{"formula": "Y4Pd3Ga16(113) surface", "sg": "#123", "xc": "r2SCAN meta-GGA", "work function φ [eV]": 4.07}
{"formula": "ordered InAs0.25P0.75", "sg": "#38", "xc": "HSE06, on the structure from B3LYP, of the electrons alone, at long wavelengths", "refractive index n (HSE06)": 3.201, "birefringence Δn calculated with HSE06": 0.007}
{"formula": "MgZnO2", "sg": "I-42d", "case": "(102) surface", "xc": "r2SCAN meta-GGA", "E_surf [J m-2]": 1.35}
{"formula": "Y4ZrN5", "sg": "C2/m", "xc": "r2SCAN meta-GGA", "ΔEf [eV/atom]": -1.97}
{"formula": "In2KrSe2", "sg": "R-3m", "case": "no spin", "xc": "r²SCAN+rVV10", "V/N [Å^3/atom]": 32.8}
{"formula": "SrPdAu4", "sg": "P-6m2", "xc": "G₀W₀@r²SCAN", "hot-electron lifetime at 2 eV (G0W0) [fs]": 8.07, "hot-electron inelastic mean free path at 2 eV calculated with G0W0 [nm]": 6.2, "hot-electron inelastic mean free path at 5 eV calculated with G0W0 [nm]": 1.2, "inelastic lifetime τ of 2 eV holes in the G0W0 approximation [fs]": 17.3, "hot-hole inelastic mean free path λh at 2 eV from one-shot GW [nm]": 2.5}
{"formula": "TiGeTe4", "sg": "#36", "xc": "HSE06+D3", "ΔEf [eV/atom]": -0.46}
{"formula": "La2Ru2Si2C", "sg": "#12", "xc": "r2SCAN meta-GGA", "calculated density [g/cm³]": 6.76, "energy above the convex hull of competing phases [meV per atom]": -15, "cohesive energy (E_coh) [eV/atom]": 6.13, "electronic density of states at the Fermi level N(EF) [per eV per atom]": 0.38}
{"formula": "IrCuAl2", "sg": "#225", "xc": "r2SCAN meta-GGA", "electrical resistivity at 300 K [μΩ cm]": 11.4}
{"formula": "ordered InSe0.75S0.25", "sg": "#8", "case": "temperature: 300, bands: hse06, carriers: electrons, doping: 19", "xc": "r²SCAN's bands fitted to HSE06's (with spin-orbit coupling)", "HSE06+SOC band gap of the bands used [eV]": 1.27}
{"formula": "RbPO3", "sg": "#33", "xc": "HSE06+D3", "calculated band gap [eV]": 6.98}
{"formula": "karrooite (MgTi2O5)", "sg": "#63", "xc": "Boltzmann equation in the hybrid HSE06", "coherence (tunnelling) conductivity normalised to total κL at room temperature (HSE06 + BTE) [%]": 7.63, "HSE06 Boltzmann-transport lattice thermal conductivity anisotropy (highest/lowest direction) at room temperature": 1.20, "LTC in the most thermally resistive direction at room temperature from the phonon Boltzmann equation at the HSE06 level [W/mK]": 9.15, "mean fractional phonon linewidth ⟨Γ/ω⟩ at room temperature from HSE06 [%]": 2.9, "directionally averaged HSE06 κL at room temperature [W/mK]": 9.93}
{"formula": "In4As3Se(102) surface", "sg": "#121", "xc": "r²SCAN+rVV10", "E_surf [J m-2]": 0.51}
{"formula": "LaGdO2", "sg": "#166", "xc": "r2SCAN meta-GGA", "maximum local magnetic moment [Bohr magnetons]": 6.86, "spontaneous magnetization [T]": 0.00, "unsigned degree of spin polarisation at EF [%]": 0.00, "lowest energy among non-FM spin configurations, referenced to FM [meV per magnetic atom]": -9}
{"formula": "AgZnGaTe3", "sg": "#8", "xc": "Boltzmann equation in r²SCAN", "relative coherence contribution to the lattice thermal conductivity at room temperature (r2SCAN) [%]": 2.10, "max/min LTC anisotropy at room temperature (DFT-r2SCAN + BTE)": 1.30, "minimum principal component of κph(300 K) from the BTE at the r²SCAN level [W/mK]": 2.68, "r2SCAN average phonon linewidth-to-frequency ratio at room temperature [%]": 2.1, "average lattice thermal conductivity at room temperature from the Boltzmann transport equation with r2SCAN [W/mK]": 3.04}
{"formula": "CaCdSn(11-20) surface", "sg": "#189", "xc": "r2SCAN meta-GGA", "E_surf [J m-2]": 0.82}
{"formula": "Ag2Br3", "sg": "#167", "xc": "r²SCAN+rVV10", "charge-current spin polarization Pj (majority spin positive) [%]": 0.00, "root-mean-square Fermi speed ⟨v_F²⟩^(1/2) [10⁵ m/s]": 1.84, "min. plasma freq. over all directions [eV]": 1.92, "ρλ product [10⁻¹⁶ Ω m²]": 21.5, "ρλ along the best axis [10⁻¹⁶ Ω m²]": 16.9, "ρ0λ along the worst transport axis [10⁻¹⁶ Ω m²]": 24.9}
{"formula": "Ti2ZnN", "sg": "P63/mmc", "case": "spin-orbit: if heavy", "xc": "r2SCAN meta-GGA", "r2SCAN square-wire resistivity ρ (w = 8 nm, T = 300 K, any SOC correction included) [μΩ cm]": 41.1}
{"formula": "CsLaNb2O7", "sg": "P4/mmm", "xc": "r²SCAN+rVV10", "ΔEf [eV/atom]": -3.15}
{"formula": "Zr3BN", "sg": "#63", "xc": "r2SCAN meta-GGA", "r2SCAN pairing gap variation over the Fermi surface, with spin-orbit correction if any [%]": 68, "clean-limit λL (r2SCAN, SOC-corrected where applicable) [nm]": 77, "ξ_clean (r²SCAN, incl. spin-orbit coupling correction, if any) [nm]": 174, "electron–phonon coupling constant times mean square phonon energy (r2SCAN, including any spin–orbit correction) [meV²]": 484, "Allen-Dynes logarithmic average frequency ωln (r2SCAN, any SOC correction included) [meV]": 23.7, "thermodynamic critical magnetic field at 0 K [mT]": 19}
{"formula": "Ta4CoC2", "sg": "#194", "xc": "r2SCAN meta-GGA", "magnetic moment [Bohr magnetons per atom]": 0.00}
{"formula": "Cu3AsTe4", "sg": "I-42m", "xc": "r2SCAN meta-GGA", "phonon MFP at 50% of cumulative κL at room temperature from the Boltzmann transport equation with r2SCAN [nm]": 69.3, "r2SCAN four-phonon scattering fraction for heat-carrying modes at room temperature [%]": 14.7}
{"formula": "Cd4ZnTe5", "sg": "R3m", "xc": "HSE06+D3", "magnetic moment [Bohr magnetons per atom]": 0.00}
{"formula": "Ba2Zr3S8", "sg": "#12", "xc": "r2SCAN meta-GGA", "G [GPa]": 16, "elastic modulus [GPa]": 44}
{"formula": "Bi2SeS2", "sg": "#166", "xc": "strained cells' levels (r²SCAN, without spin-orbit coupling)", "electron DP constant [eV]": 3.9}
{"formula": "Ag2CdSiO4", "sg": "#82", "xc": "r2SCAN meta-GGA", "V/N [Å^3/atom]": 13.3}
{"formula": "Gd3GaS6", "sg": "#36", "xc": "HSE06 hybrid DFT", "calculated band gap [eV]": 3.04}
{"formula": "Cu2SiSe3(11-24) surface", "sg": "#144", "xc": "r²SCAN+D4", "E_surf [J m-2]": 0.50}
{"formula": "Li2FeInO4", "sg": "#119", "xc": "r²SCAN+U", "ΔEf [eV/atom]": -1.96}
{"formula": "Tl3AlCl6(010) surface", "sg": "#36", "xc": "r²SCAN+rVV10", "E_surf [J m-2]": 0.15}
{"formula": "Y3BC3", "sg": "P4/mmm", "xc": "r2SCAN meta-GGA", "V/N [Å^3/atom]": 15.3}
{"formula": "half-Heusler ThNiSn", "xc": "r2SCAN meta-GGA", "V/N [Å^3/atom]": 23.6, "measured": "volume 23.31 Å³/atom (diffraction)"}